Simulation summary

tetragonal Mn31TcN32 in I4/mmm was studied in r²SCAN, where its mass density equals 6.32 g/cm³, its cohesive energy per atom equals 4.62 eV/atom and its Fermi-level density of states equals 0.304 per eV per atom. KLa12Ag3Ge4S28 in P3 was studied in r2SCANh, where its mass density equals 4.76 g/cm³ and its decomposition energy ΔEd (compound minus competing phases) equals 43 meV/atom. the rhombohedral Y3VO6(01-12) surface in R-3 (on: cation) was studied in r2SCAN+U (remark: with the H2O split), where its H2O adsorption energy (ΔE_ads) at a cationic metal or metalloid center equals -2.88 eV and its E_ads(CO) − E_ads(H2O) on a metal or metalloid ion equals 2.21 eV. Within HSE, orthorhombic PrYO3 in Pnma (remark: 4f levels left out) is found to have a calculated direct band gap of 6.27 eV. Within rev-vdW-DF2, monoclinic InTe2Se in P2_1/m is found to have a mass density of 6.25 g/cm³, a decomposition energy ΔEd (compound minus competing phases) of 48 meV/atom and a Fermi-level density of states of 0.20 per eV per atom. rhombohedral AsTe3 in R-3m was studied in r²SCAN, where its mass density equals 6.58 g/cm³, its decomposition energy ΔEd (compound minus competing phases) equals 124 meV/atom, its cohesive energy per atom equals 2.30 eV/atom and its Fermi-level density of states equals 0.54 per eV per atom. The Si_i defect in hexagonal Ni7B3 in P6_3mc was studied in r²SCAN (remark: with one B atom pushed out of its site), where its partial atomic volume of a single added Si atom equals 14.7 Å^3. Within r²SCAN, the tetragonal LaFe2Ge2(001) surface in I4/mmm is found to have a ΔE_COOH* (r2SCAN) of -1.48 eV, a ΔE_HCOO* (r2SCAN) of -3.58 eV and a COOH adsorption energy minus HCOO adsorption energy with the r2SCAN meta-GGA functional of 2.095 eV. Within r2SCAN+U, the rhombohedral SrNi4O8(0001) surface in R-3m (remark: with the H2O split) is found to have a H2O adsorption energy (ΔE_ads) at a cationic metal or metalloid center of -1.85 eV and an E_ads(H2O) − E_ads(NH3) on a metal or metalloid ion of -0.72 eV. Within an optimally tuned hybrid with spin-orbit coupling, orthorhombic PbUO4 in Pbcm is found to have a calculated electronic band gap of 2.84 eV. Within r²SCAN, the (211) surface of Sm2Mn2O7 in Fd-3m is found to have a NH3 adsorption energy (ΔE_ads) at a cationic metal or metalloid center of -1.61 eV. The (100) surface of GaOF in P41212 was studied in r²SCAN, where its surface energy per unit area equals 0.92 J/m2. Within r²SCAN, the orthorhombic CaAu2P4(001) surface in Fddd is found to have a work function of 2.92 eV. When Sr2IrO4 (I41/acd) is measured, the bulk modulus is 162 GPa (20 K, synchrotron powder XRD in a diamond anvil cell with helium). Sr2IrO4 in I41/acd was studied in r2SCAN+rVV10, where its B0 equals 148 GPa. hexagonal Mg3BN3 in P6_3/mmc was studied in HSE, where its net spin moment equals 0.00 μB/atom. the monoclinic V32N3(100) surface in P2/m was studied in r²SCAN, where its surface energy per unit area equals 2.84 J/m2. Within B3LYP, triclinic Cu8TiSn3S12 in P1 is found to have a volume of 21.1 Å^3/atom. Within RPBE, the (0001) surface of Fe2Ir3 in R-3m is found to have a RPBE ΔE_ads(*H) of -0.25 eV, a RPBE ΔE_ads(*O) of 1.00 eV and a DFT-RPBE ΔΔE_ads(H − O) of -1.25 eV. TlZnF3 in P63/mmc was studied in r²SCAN, where its mass density equals 7.48 g/cm³, its decomposition energy ΔEd (compound minus competing phases) equals -5 meV/atom and its cohesive energy per atom equals 3.58 eV/atom. Within r²SCAN, RuP in Pnma is found to have an E_f of -0.63 eV/atom. rhombohedral Ti3Ni4Zn in R-3m was studied in r²SCAN, where its mass density equals 7.13 g/cm³, its decomposition energy ΔEd (compound minus competing phases) equals 30 meV/atom, its cohesive energy per atom equals 4.65 eV/atom and its Fermi-level density of states equals 0.81 per eV per atom. Experimentally, MnFeCoGa (F-43m) has a saturation moment per atom of 0.8 μB (5 K, SQUID magnetometry). quaternary Heusler MnFeCoGa was studied in r²SCAN (remark: the magnetic order is undecided), where its largest site-resolved magnetic moment equals 3.17 Bohr magnetons, its μ_0M_s equals 0.00 T, its Fermi-level spin polarization magnitude equals 0.00 % and its E(lowest non-FM order) − E(FM) equals -42 meV per magnetic atom. When Pd2Si (P-62m) is measured, the volume is 13.94 Å³/atom (diffraction). Within revTPSS, Pd2Si in P-62m is found to have a volume of 13.8 Å^3/atom. Within r²SCAN, the (11-20) surface of Bi6WO12 in R-3 is found to have a surface energy per unit area of 0.29 J/m2.